Computed values

GGA-PBE run on zinc-blende GaAs in F-43m, no. 216 finished: incompressibility = 63 GPa [experimental value: bulk modulus = 74.8 GPa]
GGA-PBEsol run on ScInAl2O6 in P-3m1, no. 164 finished: incompressibility = 202 GPa
PET-OMAD-S (machine-learned potential) run on TaVN2 in P-6m2, no. 187 finished: incompressibility = 311 GPa
GGA-PBE run on WC in P63mc finished: incompressibility = 265 GPa [experimental value: WC (P-6m2): bulk modulus = 384 GPa (multi-anvil XRD equation of state)]
r²SCAN run on ScAlO3 in R32 finished: incompressibility = 219 GPa [experimental value: ScAlO3 (GdFeO3-type perovskite, Pnma): bulk modulus = 218 GPa (isothermal, from high-pressure compression)]
EAM (force field) run on Mg7Ta in Fm-3m finished: incompressibility = 50 GPa
PET-MAD-S 1.6 (machine-learned potential) run on Al5C3P in P63mc finished: incompressibility = 130 GPa
GGA-PBEsol run on Li2MnO2 in Immm, no. 71 (remark: not the ground state) finished: incompressibility = 98 GPa
PET-MAD-S 1.6 (machine-learned potential) run on PbHgF3 in R3c, no. 161 finished: incompressibility = 45 GPa
PBEsol+D3(BJ) run on CuCl in Fm-3m finished: incompressibility = 82 GPa [experimental value: CuCl (F-43m): bulk modulus = 38.1 GPa (powder, high-pressure neutron diffraction)]
MEAM (force field) run on dhcp Al in P63/mmc, no. 194 finished: incompressibility = 79 GPa [experimental value: Al (Fm-3m): bulk modulus = 70 GPa (approximate)]
GFN1-xTB (tight binding) run on IrNi3Si4 in Pm, no. 6 (remark: doubtful: it relaxed to a cell whose proportions differ from the given one's by over 8%) finished: incompressibility = 111 GPa
MACE-MPA-0 (machine-learned potential) run on BaSnN3 in Pm-3m, no. 221 finished: incompressibility = 105 GPa
PET-OMat-S (machine-learned potential) run on Hf3V5N8 in Pmm2, no. 25 finished: incompressibility = 272 GPa
MACE-MPA-0 (machine-learned potential) run on Au3Ag3Sn2 in Amm2, no. 38 finished: incompressibility = 76 GPa
r²SCAN run on lambda-MnO2 (remark: not the ground state) finished: incompressibility = 116 GPa [experimental value: MnO2 (pyrolusite, P42/mnm): bulk modulus = 260 GPa (isothermal)]
LDA run on ordered Si0.5Ge0.5 in Pmc21, no. 26 finished: incompressibility = 86 GPa
PET-OMat-S (machine-learned potential) run on ZrVN2 in Pmm2, no. 25 finished: incompressibility = 261 GPa
rev-vdW-DF2 run on α-BeCl2 in Ibam, no. 72 finished: incompressibility = 13 GPa
SevenNet-0+D3(BJ) (machine-learned potential) run on La2GaAlO6 in R-3, no. 148 finished: incompressibility = 172 GPa
SevenNet-0 (machine-learned potential) run on AgCl in F-43m finished: incompressibility = 35 GPa [experimental value: AgCl (Fm-3m): bulk modulus = 44.1 GPa (298 K, adiabatic)]
GGA-PBE run on Ga4P3N in P-43m, no. 215 finished: incompressibility = 89 GPa
GFN1-xTB (tight binding) run on ordered Ga0.5Al0.5P in P-4m2, no. 115 finished: incompressibility = 69 GPa
MACE-MPA-0+D3(BJ) (machine-learned potential) run on Zn2SnGeO6 in R3, no. 146 finished: incompressibility = 193 GPa
PET-MAD-S 1.6+D3(BJ) (machine-learned potential) run on ε-InSe finished: incompressibility = 29 GPa [experimental value: InSe (3-layer polytype, R3m): bulk modulus = 35 GPa (ultrasonic measurement)]
PW91 run on sodalite-type MgO finished: incompressibility = 85 GPa [experimental value: MgO (Fm-3m): bulk modulus = 163 GPa (300 K, adiabatic)]
LDA run on rock-salt LaSe in Fm-3m, no. 225 finished: incompressibility = 84 GPa [experimental value: bulk modulus = 74 GPa (powder, synchrotron X-ray diffraction in a diamond anvil cell)]
GGA-PBE run on ZrHf3O8 in P2/m finished: incompressibility = 204 GPa
PET-MAD-S 1.6 (machine-learned potential) run on InGaAlAs3 in P3m1, no. 156, keeping the InGaAlSb3 lattice finished: incompressibility = 20 GPa
PET-OMat-S (machine-learned potential) run on MnFe3Pt2Ni2 in Pmmm, no. 47 finished: incompressibility = 126 GPa
PET-MAD-S 1.6 (machine-learned potential) run on CGeSi4 in P3m1, no. 156 finished: incompressibility = 105 GPa
GGA-PBEsol run on ordered GaP0.5As0.5 in Pmn21, no. 31, keeping the In2PAs lattice finished: incompressibility = 21 GPa